[DFT-r2SCAN] GeSb2Se4 (R-3m, No. 166), (11-20) surface, 5.7 Å film (remark: doubtful: the cell's symmetry or starting geometry may have kept it from a lower structure): mean density of states in a window of roughly ±0.2 eV centred on E_F = 0.447 states/eV per atom
[DFT-PBE] CrLiO2 (C2/m, No. 12), fluorine replacing oxygen, 1 in 16: cell parameter a = 4.949 Å, length of lattice vector b = 2.956 Å, c = 5.153 Å, average distance from the dopant site to its 6 nearest neighbors = 2.167 Å, ΔV/V (per-atom volumes) = 1.511 %
[DFT-HSE06] O3SrTi (P4/mbm, No. 127), fluorine replacing oxygen (site 2 of 2), 1 in 18 (remark: doubtful): total magnetic moment per cell = 0.500 μ_B, highest spin magnetic moment among all atomic sites = 0.096 μ_B
[DFT (LDA)] Ni (Fm-3m): mean density of states in a window of roughly ±0.2 eV centred on E_F = 1.594 states/eV per atom, average Fermi velocity = 3.005 10⁵ m/s, spin polarization P close to the Fermi level = -79.77 %, highest spin magnetic moment among all atomic sites = 0.638 μ_B; vs measured: ordered moment 0.6 μB (for Ni, reduced to saturation at 0 K)
[WC] Ba2CuO2Br (R-3m), neutral Ba vacancy, 24-atom cell: total magnetic moment per cell = 2 μ_B, highest spin magnetic moment among all atomic sites = 0.276 μ_B
[MACE-MPA-0 (machine-learned potential)] AsNb (I4_1md, No. 109): average volume per atom = 17 Å^3/atom; vs measured: volume 17.39 Å³/atom (diffraction)
[DFT-r2SCAN] ZnCdNi4O8 (F-43m): magnetic moment = 0.3 μB/atom
[Stillinger-Weber (force field)] Cd2S2SeZn (Imm2, No. 44): average volume per atom = 24 Å^3/atom
[r2SCAN+SOC] MoTi (Cmmm, No. 65), (010) surface, 4.7 Å film: calculated VBM–CBM gap = 0.0 eV
[DFT-PBEsol] ScInN2 (R-3m): hole eff. mass (directional harmonic avg.) = 0.404 m0, Voigt–Reuss–Hill shear modulus = 121.4 GPa, Hill-averaged Young's modulus = 302.3 GPa, single-crystal elastic constant C11 = 384.1 GPa, single-crystal elastic constant C12 = 113.4 GPa
[DFT-PBE] Zr2CN (P4/mmm), (110) surface, 9.2 Å film (remark: doubtful: it includes the strain energy of another functional's geometry): surface energy σ = 1.4 J/m2
[PBE+D3(BJ)] 2H-S2Sn, phosphorus replacing sulfur, under -1.6% of biaxial strain in the (0001) plane, 5.56% P: total magnetic moment per cell = 1 μ_B, highest spin magnetic moment among all atomic sites = 0.269 μ_B